Within LAK, rock-salt NaCl (space group No. 225) is found to have a volume of 21.4 Å^3/atom. As measured, it has a volume of 22.43 Å³/atom (298 K, diffraction).
Within vdW-DF2, TlCr5Se8 (space group C2/m) is found to have a formation energy per atom of -0.57 eV/atom.
Within r2SCAN0, GdPdBi (space group No. 216) is found to have a computed E_gap of 0.97 eV. Experiment gives it a band gap of 0.08 eV (polycrystal, Arrhenius slope of high-temperature resistivity).
Within BEEF-vdW, matlockite-type SrClF (space group No. 129) is found to have a computed minimum vertical gap between the valence and conduction bands of 6.19 eV.
ZrSiS (space group No. 129) was studied in r2SCAN meta-GGA, where its formation energy per atom equals -1.36 eV/atom.
Within HSE06+D3, TmNi₂B₂C (space group No. 139) (remark: 4f moments left out) is found to have a net magnetization of 0.00 μB/atom.
Within GGA-PBE, TiBr₂ (space group No. 164) is found to have a volume of 29.2 Å^3/atom.
rhombohedral Bi₂Te₃ (space group No. 166) was studied in r2SCAN meta-GGA, where its ε(0) equals 73.9. Experimentally, it has a static permittivity of 360 (in the basal plane, 298 K, free-carrier (Drude) part separated, infrared reflectance oscillator fit).